Calculated properties

When Cu3In3S5Se in P31m is calculated with optB88-vdW, the density of states within about 0.4 eV of the Fermi level is 0.145 states/eV per atom.

When Li2Se3Si in Cc is calculated with HSE06, the theoretical smallest direct gap is 3.551 eV.

We ran SevenNet-l3i5 (machine-learned potential) on Pt2Cu3 in R-3m (+2.4% biaxial strain in the (0001) plane, other dimensions held) and found that its energy relative to the unstrained cell is 20.84 meV/atom and its mean in-plane stress, positive in tension is 9.533 GPa.

When CdTe4Zn3 in R3m (+3% [11-20] uniaxial strain) is calculated with PBEsol, the lattice constant c is 42.67 Å, the density is 5.716 g/cm³, the mean distance to the nearest neighbour is 2.648 Å, the shortest distance from Zn to its first shell of neighbours is 2.623 Å, the longest distance from Zn to its first shell of neighbours is 2.676 Å and the mean transverse strain is -0.894 %.

When AgMgPdSr in R3m is calculated with PBEsol, the lowest optical phonon at the zone centre (negative if imaginary) is 84.87 cm⁻¹, the resistivity from phonons at 300 K (in the basal plane) is 6.480 μΩ cm, the resistivity from phonons at 300 K (along c) is 13.65 μΩ cm, the electron-phonon coupling constant λ is 0.183 and the electrons' mean free path at 300 K is 20.27 nm.

When As2BeSi in Pna21 is calculated with HSE06, the theoretical band gap is 1.53 eV.

We ran r²SCAN on K2Mg2AsP in P4mm (1 + 1 superlattice) and found that its highest zone-centre vibration of the computed cell is 328.4 cm⁻¹.

We ran r2SCAN+D3(BJ)-ATM on lanthanum orthovanadate (LaVO4) in I41/a (at a pressure of 1.5 GPa) (remark: without LO-TO splitting) and found that its highest zone-center phonon is 860 cm⁻¹. Measurements on LaVO4 (monazite, P21/c) at ambient pressure find a highest zone-centre phonon of 881 cm⁻¹ (infrared).

We ran SevenNet-l3i5 (machine-learned potential) on HfN4VZr2 in Pmmm and found that its volume is 11.4 Å³ per atom.

We ran r²SCAN on Ga2Li2S3Se in C2 (+2.25% [001]/[010] shear strain) (remark: without LO-TO splitting) and found that its highest zone-center phonon is 376 cm⁻¹.

When Lu5O9Y in P3m1 is calculated with PBEsol, the static dielectric constant is 20.4.

When Be3CdS3Se in Pmm2 (+3% [100] uniaxial strain) is calculated with HSE06, the volume is 17.7 Å³ per atom.

When CuTe2Tl in I-42d ((001) biaxial strain, ε = -0.5%) is calculated with r²SCAN, the density of states within about 0.2 eV of the Fermi level is 0.076 states/eV per atom, the energy relative to the unstrained cell is 0.248 meV/atom and the mean in-plane stress, positive in tension is -0.263 GPa.

We ran PBEsol on Al4AsN3 in Pmm2 and found that its volume is 12.6 Å³ per atom.

When Br2Cd3ClSb in Pm is calculated with r²SCAN, the theoretical smallest direct gap is 1.015 eV.

When AgRhSe2 in R-3m is calculated with PET-OMAD-S (machine-learned potential), the lowest optical phonon at the zone centre (negative if imaginary) is 46.41 cm⁻¹.